We ran HSE06 hybrid DFT on CuIrSnS₄ (Imma, orthorhombic) and found that its computed smallest valence-to-conduction band gap at the same k-point is 1.547 eV.

When Pb₃SnS₄ (C2/m, monoclinic) ((001) in-plane biaxial strain of -1.5%) is calculated with DFT (PBEsol) (remark: without LO-TO splitting), the highest phonon wavenumber at q = 0 (without LO–TO splitting) is 237 cm^-1.

We ran PET-OMat-S+D3(BJ) (machine-learned potential) on Rb₃LuBr₆ (R3̄, rhombohedral) and found that its polycrystalline shear modulus in the Voigt-Reuss-Hill approximation is 3.20 GPa, its E_VRH is 8.89 GPa, its C11 is 25.38 GPa, its C12 is 14.15 GPa, its C13 is 8.70 GPa and its C33 is 14.65 GPa.

As measured, WIr3 (P63/mmc) has a volume of 14.35 Å³/atom (diffraction). When WIr3 (Pm-3m) is calculated with MACE-MPA-0 (machine-learned potential), the V/N is 14.7 Å3/atom.

When CaMnF₆ (R3̄, rhombohedral) ((0001) in-plane biaxial strain of +1%) is calculated with DFT (PBEsol) (remark: without LO-TO splitting), the highest phonon wavenumber at q = 0 (without LO–TO splitting) is 628 cm^-1.

We ran PET-OMat-S (machine-learned potential) on CoSnF6 (R-3) (remark: without LO-TO splitting) and found that its highest phonon wavenumber at q = 0 (without LO–TO splitting) is 573 cm^-1.

When SrPbCl₄ (P4/mmm, tetragonal) is calculated with SevenNet-0 (machine-learned potential), the V/N is 29.5 Å3/atom.

Measurements on unstrained VPt3 (Cu3Au type, Pm-3m) find a saturation moment per atom of 0.0253 μB (atomically ordered). We ran HSE06 hybrid DFT on VPt₃ (Pm3̄m, cubic) (-2% [111] uniaxial strain) (remark: doubtful) and found that its net magnetization is 0.33 Bohr magnetons per atom.